First-principles data

| compound | symmetry | measured | method | result |
|---|---|---|---|---|
| C9H11FN2O3 | P-1 | - | r²SCAN with spin–orbit coupling | spin splitting of the valence band 0.00 meV; spin-splitting parameter α of the valence band 0.00 eV Å; spin-splitting energy ΔE (CB) 0.00 meV; spin-splitting parameter α of the conduction band 0.00 eV Å |
| Ag2CdGeSe2Te2 | C2 | - | HSE06 hybrid DFT | theoretical direct band gap 0.80 eV; theoretical electronic band gap Eg with SOC included 0.63 eV; theoretical direct band gap with SOC 0.63 eV |
| B2O5Sr2 | P-1 | - | r2SCAN meta-GGA | effective mass of electrons 0.57 m_0 |
| PdPt8W2 | C2/m | - | r2SCAN meta-GGA | plasma energy ħω_p 3.59 eV; Fermi velocity vF (rms) 3.02 ×10⁵ m/s; λ × ρ0 12.7 ×10⁻¹⁶ Ω m²; lowest Drude plasma frequency 2.77 eV; maximum Drude plasma frequency 4.06 eV; best-axis ρλ 10.1 ×10⁻¹⁶ Ω m² |
| AuCu2Ti2Zn2 | R-3m | - | r2SCAN meta-GGA | magnitude of the Ti spin magnetic moment with spin-orbit coupling 0.63 μ_B |
| Sn4Se3S | Pmn21 | Sn4Se3S (alloy, Pnma): band gap = 0.94 eV (300 K) | HSE06 hybrid DFT | theoretical direct band gap 0.64 eV; theoretical electronic band gap Eg with SOC included 0.55 eV; theoretical direct band gap with SOC 0.55 eV |
| M-type LuTaO4 | C2/c | LuTaO4 (phase not stated): density = 9.75 g/cm³ | r2SCAN meta-GGA | G 79.4 GPa; tensile modulus 207 GPa; transverse contraction ratio 0.30; crystallographic density Dx 9.82 g cm⁻³; bulk modulus (K) 171 GPa; universal anisotropy index A^U 0.38 |
| Br4Cs5H | I4/mmm | - | r²SCAN+rVV10 | distance between the nearest cesium and hydrogen atoms 3.30 Å; distance between the nearest cesium and bromine atoms 3.51 Å |
| IrTi2Zn5 | Pbam | - | r2SCAN meta-GGA | Vzz at the Ti nucleus 2.69 ×10²¹ V/m²; Ti quadrupolar asymmetry parameter ηQ 0.03; modulus of the titanium nuclear quadrupole coupling e²Qq/h 16.1 MHz; highest nuclear quadrupole resonance frequency of titanium 3.44 MHz |
| IrMoRh4 | Cmmm | - | r2SCAN meta-GGA | hyperbolic bandwidth 0.00 eV; average interband contribution to Im(ε) in the 800–2500 nm range 102 |
| La2SnZn2 | P4/mbm | - | r2SCAN meta-GGA | average net Bader charge per La atom 1.20 e; average net Bader charge per Zn atom -0.70 e; average net Bader charge per Sn atom -1.01 e |
| Co4MgO8 | R3m | - | r²SCAN+U | electron DOS mass mde 6.4 m_0; effective density of states in the conduction band at 300 K 4.1e+20 cm⁻³; gap to the next-higher conduction band in the same spin channel 0.21 eV; effective mass of a hole (m*h) 17 m_0; m*_DOS,h 17 m_0; effective DOS Nv (T = 300 K) 1.8e+21 cm⁻³ |